Calculated properties

According to DFT (r2SCAN), AlCuTi (Immm, No. 71) has a volume of 14.5 Å^3/atom.

According to r2SCAN+rVV10, CdPbS2 (P3m1, No. 156) has a volume of 25.1 Å^3/atom.

At the DFT (LDA) level, Mg2SSe2Zn (Imm2, No. 44) shows a volume of 23.4 Å^3/atom.

At the DFT (r2SCAN) level, hcp Ba (P63/mmc) (started as hcp) shows a volume of 65.9 Å^3/atom. In experiments on Ba (Im-3m), the volume is 63.44 Å³/atom (300 K, diffraction).